formula	symmetry	system	functional	computed band gap [eV]	experimental value
HfZrSeS$_{3}$O$_{2}$	-	2D sheet, -1% equibiaxial in-plane strain	HSEsol	2.09	-
MoReSe$_{4}$	-	2D sheet, -1.5% equibiaxial in-plane strain	PBEsol	0.00	-
Al$_{3}$BN$_{4}$	#215	-	GW (G0W0@PBEsol)	4.67	-
Cu	-	at p = 8 GPa	PBEsol	0.00	Cu (Fm-3m) at ambient pressure: band gap = 0 eV (a metal, no gap)
Pb$_{3}$SnTe$_{4}$	#123	+2.4% equibiaxial strain in (001), other strain components zero	r²SCAN	0.70	-
Hf$_{3}$ZrO$_{8}$	#115	-	PBE	4.39	-
HgZnSeTe	#156	in the HgZnSTe lattice	r²SCAN	0.00	-
HfSn$_{3}$O$_{8}$	#111	at p = 2 GPa	PBEsol	1.81	-
RuNi	#166	-	BLYP	0.00	-
WMoTe4	-	sheet	PBE	1.23	-
GeSiO$_{4}$	#173	-	HSE06	6.29	-
MnNbS$_{4}$	#38	-	rev-vdW-DF2	0.00	-
YAl$_{2}$Ge$_{2}$	#164	-	PBE	0.00	-
Ge$_{3}$Si$_{3}$N$_{8}$	#6	+2% equibiaxial strain in (010), other strain components zero	HSE06@PBE	4.35	-
Ta$_{2}$NbN$_{3}$	#143	ε_[11-20] = -1.6%, uniaxial	r²SCAN	0.00	-
nitratine (NaNO$_{3}$)	-	under biaxial strain of +0.75% in the (0001) plane	HSE06@PBE	5.20	-
Cs2NaBiBr6	Fm-3m	-	B3LYP	4.31	-
Li$_{7}$TaO$_{6}$	#146	ε_[0001] = +4.5%, uniaxial	rev-vdW-DF2	4.65	-
PbO2	-	sheet	HSE06@PBE	2.30	-
1T-TiSe2	P-3m1	at 2 GPa	HSEsol	0.00	TiSe2 (1T, normal (undistorted) phase, P-3m1) at ambient pressure: band gap = 0.08 eV (single crystal, ARPES)
Zr$_{2}$N$_{2}$S	#194	-	r²SCAN	0.91	Zr2N2S (P63/mmc): optical gap = 2.9 eV (film, nanostructure, 99 nm, ellipsometry)
MgGeN$_{2}$	#156	-	GLLB-SC	1.28	MgGeN2 (Pna21): band gap = 4.28 eV (film, optical transmittance)
Pt$_{3}$PdGeSi$_{3}$	#6	under biaxial strain of -1% in the (100) plane	PBE	0.00	-
RhB	P63/mmc	-	PBEsol	0.00	-